Simulation summary

LaLuNi2Sn (space group No. 65); PBEsol; atomic volume: 20 A^3/atom
U2Ir2In (space group No. 127); PBEsol; atomic volume: 20 A^3/atom
ordered TiRhAs0.75P0.25 (space group No. 215); PET-OMAD-S (machine-learned potential); atomic volume: 16 A^3/atom
SnPb4HgSe6 (space group C2); PET-MAD-S 1.6 (machine-learned potential); atomic volume: 28 A^3/atom
La2Ir2Ga3 (space group No. 12); PET-OMAD-S (machine-learned potential); atomic volume: 20 A^3/atom
BiBr3 (space group P21/c); SevenNet-0+D3(BJ) (machine-learned potential); atomic volume: 35 A^3/atom; vs expt.: BiBr3 (C2/m): volume 36.37 Å³/atom (diffraction)
SrAlGa5 (space group P4mm); PBEsol; atomic volume: 21 A^3/atom
Cs2AgCoI5Cl (space group No. 8); r2SCAN; atomic volume: 39 A^3/atom
WTiSiGe3 (space group No. 5); PBEsol; atomic volume: 15 A^3/atom
ordered Sc2Te0.5Se0.5 (space group No. 63); r2SCAN; atomic volume: 21 A^3/atom
La4BBrCl4 (space group No. 12); PET-MAD-S 1.6 (machine-learned potential); atomic volume: 31 A^3/atom
Sc3Ti3FeBiSb (space group No. 174); MS0 (remark: doubtful); atomic volume: 20 A^3/atom
LaCdGa2Al4 (space group No. 123); PBEsol; atomic volume: 20 A^3/atom
ordered Ga0.5In0.5As (space group No. 26); r2SCAN; atomic volume: 26 A^3/atom
CaPtPdGe2 (space group No. 119); PBEsol; atomic volume: 19 A^3/atom
Zn2SnPbAs2Sb2 (space group No. 5); r2SCAN; atomic volume: 29 A^3/atom
RuBiSb (space group No. 14); r2SCAN; atomic volume: 23 A^3/atom
V5W4Ru (space group No. 123); PBEsol; atomic volume: 14 A^3/atom
trinickel boride (space group No. 63); r2SCAN; atomic volume: 9 A^3/atom; vs expt.: Ni3B (Pnma): volume 9.48 Å³/atom (293 K, diffraction)
ordered RbMg0.5Zn0.5AuTe2 (space group No. 21); r2SCAN; atomic volume: 34 A^3/atom
Cd3Mg2S4Se (space group Imm2); r2SCAN; atomic volume: 20 A^3/atom
Zr2Rh2Au (space group No. 127); r2SCAN+SOC; atomic volume: 18 A^3/atom
Y2Pd3Pt3Si (space group P1); PET-MAD-S 1.6 (machine-learned potential); atomic volume: 18 A^3/atom
La2YIn3SeS5 (space group Cm); r2SCAN; atomic volume: 28 A^3/atom